Computed values

[PBEsol] TiNbCu3 in I4mm, +1% biaxial strain in the (001) plane: calculated energy band gap = 0.00 eV
[PBE+D3(BJ)] V2SSe3 in P3m1: formation energy per atom = -0.77 eV/atom
[LDA] Li2NiIn in F-43m, +2.4% biaxial strain in the (111) plane: electronic DOS in a window of about ±0.2 eV centered on the Fermi energy = 0.459 states/eV per atom, average Fermi velocity = 6.799 10⁵ m/s, E_strained − E_unstrained = 8.325 meV atom⁻¹, average in-plane stress (tensile positive) = 3.715 GPa
[r2SCAN] ordered Ta0.5Nb0.5C in P-3m1, on the lattice of TaMoC2: electronic DOS in a window of about ±0.2 eV centered on the Fermi energy = 0.580 states/eV per atom, average Fermi velocity = 3.957 10⁵ m/s
[LDA] RhCo3 in P21/m, -4.5% biaxial strain in the (100) plane: a-axis lattice constant = 6.157 Å, lattice parameter b = 2.414 Å, c lattice constant = 5.634 Å, ρ_calc = 11.11 g/cm^3, mean distance to the closest neighbouring atom = 2.361 Å, minimum first-shell distance around Rh = 2.375 Å
[rSCAN] TiGeSi2O8 in Immm, -2% biaxial strain in the (100) plane (remark: doubtful: the result may have an error that comes from the set-up or the analysis): calculated minimum vertical band gap = 2.109 eV
[PBEsol] ordered CsPbCl1.5I1.5 in Pmm2, at 0.5 GPa: calculated energy band gap = 1.77 eV
[PBE] ordered Ge0.75Si0.25 in C2/m: a-axis lattice constant = 8.027 Å, lattice parameter b = 8.031 Å, c lattice constant = 6.951 Å, ρ_calc = 4.464 g/cm^3, mean distance to the closest neighbouring atom = 2.419 Å, conventional-cell β = 125.2 degrees
[LDA] Li3AsO4 in Pmn21, +1.2% uniaxial strain along [001]: calculated minimum vertical band gap = 4.152 eV
[PBE] TiSi in Cmmm, +3% biaxial strain in the (001) plane: atomic volume = 15.2 Å3/atom
[rigid-ion Morse (force field)] ilmenite-type SnMnO3 in R-3: atomic volume = 12.2 Å3/atom [observed: volume = 12.02 Å³/atom (diffraction)]
[PBE] CsCl-type CsBr in Pm-3m: ρ_calc = 4.163 g/cm^3, mean distance to the closest neighbouring atom = 3.806 Å, a-axis lattice constant = 4.395 Å, ⟨dNN⟩ (Cs site, 8-fold coordination) = 3.806 Å [observed: density = 4.44 g/cm³ (CsCl type, 293 K), a = 4.29 Å (cubic CsCl type, quoted experimental value)]
[PBE+U] InMnO2 in Pna21: formation energy per atom = -1.65 eV/atom
[PBE] rhombohedral LaAlO3 in R-3c, at 9 GPa: calculated energy band gap = 3.90 eV [observed: LaAlO3 (perovskite, R-3c) at ambient pressure: band gap = 5.6 eV]
[PBEsol] SrZrSi2 in Amm2, -0.5% biaxial strain in the (001) plane: distance from zirconium to the furthest atom in its first coordination sphere = 2.805 Å, out-of-plane strain ε⊥ for the (001) orientation = 0.769 %
[PBEsol] ordered Ba0.5Sr0.5ZrO3 in Pmm2, -1% uniaxial strain along [010]: a-axis lattice constant = 4.163 Å, lattice parameter b = 8.222 Å, c lattice constant = 4.184 Å, ρ_calc = 5.836 g/cm^3, mean distance to the closest neighbouring atom = 2.204 Å, minimum first-shell distance around Sr = 2.708 Å
[PBEsol] WPtS4 in P2/m, at 6 GPa: electronic DOS in a window of about ±0.2 eV centered on the Fermi energy = 0.471 states/eV per atom
[WC] SrSi6N8 in Imm2 (remark: doubtful: it includes the strain energy of another functional's geometry): formation energy per atom = -1.24 eV/atom
[SevenNet-0 (machine-learned potential)] CsCl-type RuSi: atomic volume = 12.7 Å3/atom
[vdW-DF-cx] Sn3ReS6Se2 in P3m1 (remark: doubtful: it includes the strain energy of another functional's geometry): formation energy per atom = -0.23 eV/atom
[PBE] austenite (Fe): atomic volume = 10.7 Å3/atom [observed: volume = 11.89 Å³/atom (diffraction)]
[PET-OMat-S (machine-learned potential)] orthorhombic MgSiN2 in Pna21: atomic volume = 10.9 Å3/atom
[PET-OMat-S (machine-learned potential)] MnFe3PdNi3 in P4mm (remark: without LO-TO splitting): top zone-centre optical mode = 268 cm⁻¹
[Stillinger-Weber (force field)] HgZnSe2 in R3m, -2% biaxial strain in the (0001) plane: E_strained − E_unstrained = 7.125 meV atom⁻¹, average in-plane stress (tensile positive) = -2.240 GPa